When NaPr(CO3)2 (Pmc21) (start: r²SCAN) is calculated with G0W0@r2SCAN (remark: 4f levels left out), the smallest vertical quasi-particle gap at the G₀W₀ level with an r²SCAN reference is 8.30 eV and the G₀W₀/r²SCAN gap difference Eg(direct) − Eg(fundamental) is 0.14 eV.

When open-framework Si (Si24) (start: r²SCAN) is calculated with G0W0@r2SCAN, the smallest vertical quasi-particle gap at the G₀W₀ level with an r²SCAN reference is 1.21 eV and the G₀W₀/r²SCAN gap difference Eg(direct) − Eg(fundamental) is 0.05 eV. As measured, it has a smallest direct gap of 1.51 eV (single crystal, optical absorption).

When trigonal Mg₂CaAs₂ (P3̄m1, #164) (start: r²SCAN) is calculated with G0W0@r2SCAN, the smallest vertical quasi-particle gap at the G₀W₀ level with an r²SCAN reference is 3.13 eV and the G₀W₀/r²SCAN gap difference Eg(direct) − Eg(fundamental) is 0.74 eV.

When Bi4SiSe7 (P-3m1) (start: r²SCAN) is calculated with G0W0@r2SCAN, the smallest vertical quasi-particle gap at the G₀W₀ level with an r²SCAN reference is 0.84 eV and the G₀W₀/r²SCAN gap difference Eg(direct) − Eg(fundamental) is 0.00 eV.

We ran G0W0@r2SCAN on alpha-Al₂O₃ (start: r²SCAN) and found that its smallest vertical quasi-particle gap at the G₀W₀ level with an r²SCAN reference is 9.64 eV and its G₀W₀/r²SCAN gap difference Eg(direct) − Eg(fundamental) is 0.00 eV. Experimentally, it has a band gap of 8.8 eV (α, direct).

When Ag2HgSiTeSe3 (Cm) (start: r²SCAN) is calculated with G0W0@r2SCAN, the smallest vertical quasi-particle gap at the G₀W₀ level with an r²SCAN reference is 0.91 eV and the G₀W₀/r²SCAN gap difference Eg(direct) − Eg(fundamental) is 0.04 eV.

We ran G0W0@r2SCAN on trigonal ScLiTe₂ (P3̄m1, #164) (start: r²SCAN) and found that its smallest vertical quasi-particle gap at the G₀W₀ level with an r²SCAN reference is 2.43 eV and its G₀W₀/r²SCAN gap difference Eg(direct) − Eg(fundamental) is 0.79 eV.

When monoclinic Zr₂CsI₉ (P2/c, #13) (start: r²SCAN) is calculated with G0W0@r2SCAN, the smallest vertical quasi-particle gap at the G₀W₀ level with an r²SCAN reference is 3.34 eV and the G₀W₀/r²SCAN gap difference Eg(direct) − Eg(fundamental) is 0.08 eV.

We ran G0W0@r2SCAN on B3 AlAs (start: r²SCAN) and found that its smallest vertical quasi-particle gap at the G₀W₀ level with an r²SCAN reference is 3.19 eV and its G₀W₀/r²SCAN gap difference Eg(direct) − Eg(fundamental) is 0.74 eV. Experiment gives it a smallest direct gap of 3.03 eV (zinc blende, 300 K).

When wolframite-type ScNbO4 (P2/c) (start: r²SCAN) is calculated with G0W0@r2SCAN, the smallest vertical quasi-particle gap at the G₀W₀ level with an r²SCAN reference is 5.59 eV and the G₀W₀/r²SCAN gap difference Eg(direct) − Eg(fundamental) is 0.02 eV. Measurements on ScNbO4 (P2/c) find an optical gap of 4.8 eV (from a fit with excitons, not a Tauc plot, at room temperature, by diffuse reflectance, on a powder).

When orthorhombic ZnMg₂SeS₂ (Cmc2₁, #36) (start: r²SCAN) is calculated with G0W0@r2SCAN, the smallest vertical quasi-particle gap at the G₀W₀ level with an r²SCAN reference is 4.56 eV and the G₀W₀/r²SCAN gap difference Eg(direct) − Eg(fundamental) is 0.00 eV.

When tetragonal In₂Zn₅Te₈ (I4̄m2, #119) (start: r²SCAN) is calculated with G0W0@r2SCAN, the smallest vertical quasi-particle gap at the G₀W₀ level with an r²SCAN reference is 1.75 eV and the G₀W₀/r²SCAN gap difference Eg(direct) − Eg(fundamental) is 0.00 eV.

We ran G0W0@r2SCAN on monoclinic Ta₂Zn₃O₈ (C2/c, #15) (start: r²SCAN) and found that its smallest vertical quasi-particle gap at the G₀W₀ level with an r²SCAN reference is 5.87 eV and its G₀W₀/r²SCAN gap difference Eg(direct) − Eg(fundamental) is 0.05 eV. In the lab, it shows a band gap of 4.5 eV (powder, UV-Vis diffuse reflectance).

When alpha-PbO (P4/nmm, #129) (start: r²SCAN) is calculated with G0W0@r2SCAN, the smallest vertical quasi-particle gap at the G₀W₀ level with an r²SCAN reference is 3.33 eV and the G₀W₀/r²SCAN gap difference Eg(direct) − Eg(fundamental) is 1.24 eV. Experiment gives PbO (P4/nmm) a smallest direct gap of 2.84 eV (300 K, optical absorption).

We ran G0W0@r2SCAN on orthorhombic BeGeN₂ (Pna2₁, #33) (start: r²SCAN) and found that its smallest vertical quasi-particle gap at the G₀W₀ level with an r²SCAN reference is 5.60 eV and its G₀W₀/r²SCAN gap difference Eg(direct) − Eg(fundamental) is 0.00 eV. When BeGeN2 (Pmc21) is measured, the band gap is 4.9 eV (powder, diffuse reflectance).

We ran G0W0@r2SCAN on geikielite (TiMgO₃) (R3̄, #148) (start: r²SCAN) and found that its smallest vertical quasi-particle gap at the G₀W₀ level with an r²SCAN reference is 5.94 eV and its G₀W₀/r²SCAN gap difference Eg(direct) − Eg(fundamental) is 0.02 eV. Measurements on TiMgO3 (R-3) find a band gap of 3.7 eV (geikielite).

When tetragonal ordered CdSn₀.₅Si₀.₅As₂ (I4̄, #82) (start: r²SCAN) is calculated with G0W0@r2SCAN, the smallest vertical quasi-particle gap at the G₀W₀ level with an r²SCAN reference is 0.90 eV and the G₀W₀/r²SCAN gap difference Eg(direct) − Eg(fundamental) is 0.00 eV.

We ran G0W0@r2SCAN on tetragonal ordered In₀.₅Al₀.₅P (P4̄m2, #115) (start: r²SCAN) and found that its smallest vertical quasi-particle gap at the G₀W₀ level with an r²SCAN reference is 2.63 eV and its G₀W₀/r²SCAN gap difference Eg(direct) − Eg(fundamental) is 0.17 eV. In experiments on In0.5Al0.5P (alloy, F-43m), the smallest direct gap is 2.69 eV (film, 5 K).

We ran G0W0@r2SCAN on orthorhombic Lu₃SbO₇ (Cmcm, #63) (start: r²SCAN) and found that its smallest vertical quasi-particle gap at the G₀W₀ level with an r²SCAN reference is 5.55 eV and its G₀W₀/r²SCAN gap difference Eg(direct) − Eg(fundamental) is 0.41 eV.

When monoclinic NO₂AsF₆ (C2/m, #12) (start: r²SCAN) is calculated with G0W0@r2SCAN, the smallest vertical quasi-particle gap at the G₀W₀ level with an r²SCAN reference is 9.64 eV and the G₀W₀/r²SCAN gap difference Eg(direct) − Eg(fundamental) is 0.05 eV.

When trigonal Mg₂SrN₂ (P3̄m1, #164) (start: r²SCAN) is calculated with G0W0@r2SCAN, the smallest vertical quasi-particle gap at the G₀W₀ level with an r²SCAN reference is 3.36 eV and the G₀W₀/r²SCAN gap difference Eg(direct) − Eg(fundamental) is 0.00 eV.

When alpha-W₂ZrO₈ (start: r²SCAN) is calculated with G0W0@r2SCAN, the smallest vertical quasi-particle gap at the G₀W₀ level with an r²SCAN reference is 6.17 eV and the G₀W₀/r²SCAN gap difference Eg(direct) − Eg(fundamental) is 0.08 eV. When it is measured, the band gap is 4.0 eV (powder).

When γ-Sr₂GeSe₄ (start: r²SCAN) is calculated with G0W0@r2SCAN, the smallest vertical quasi-particle gap at the G₀W₀ level with an r²SCAN reference is 3.39 eV and the G₀W₀/r²SCAN gap difference Eg(direct) − Eg(fundamental) is 0.00 eV. Experiment gives it a band gap of 2.0 eV (optical).

When m-ZrO₂ (start: r²SCAN) is calculated with G0W0@r2SCAN, the smallest vertical quasi-particle gap at the G₀W₀ level with an r²SCAN reference is 5.62 eV and the G₀W₀/r²SCAN gap difference Eg(direct) − Eg(fundamental) is 0.05 eV. When ZrO2 (P21/c) is measured, the smallest direct gap is 5.3 eV (monoclinic, electron energy loss spectroscopy).

When La3Al5O12 (Ia-3d) (start: r²SCAN) is calculated with G0W0@r2SCAN, the smallest vertical quasi-particle gap at the G₀W₀ level with an r²SCAN reference is 6.12 eV and the G₀W₀/r²SCAN gap difference Eg(direct) − Eg(fundamental) is 0.00 eV.

When cubic RuTaSb (F4̄3m, #216) (start: r²SCAN) is calculated with G0W0@r2SCAN, the smallest vertical quasi-particle gap at the G₀W₀ level with an r²SCAN reference is 2.15 eV and the G₀W₀/r²SCAN gap difference Eg(direct) − Eg(fundamental) is 1.21 eV.

We ran G0W0@r2SCAN on ZnAl2Se4 (I-4) (start: r²SCAN) and found that its smallest vertical quasi-particle gap at the G₀W₀ level with an r²SCAN reference is 3.97 eV and its G₀W₀/r²SCAN gap difference Eg(direct) − Eg(fundamental) is 0.00 eV. When it is measured, the band gap is 3.5 eV (single crystal, 298 K).

When tetragonal ZrOS (P4/nmm, #129) (start: r²SCAN) is calculated with G0W0@r2SCAN, the smallest vertical quasi-particle gap at the G₀W₀ level with an r²SCAN reference is 1.85 eV and the G₀W₀/r²SCAN gap difference Eg(direct) − Eg(fundamental) is 0.00 eV.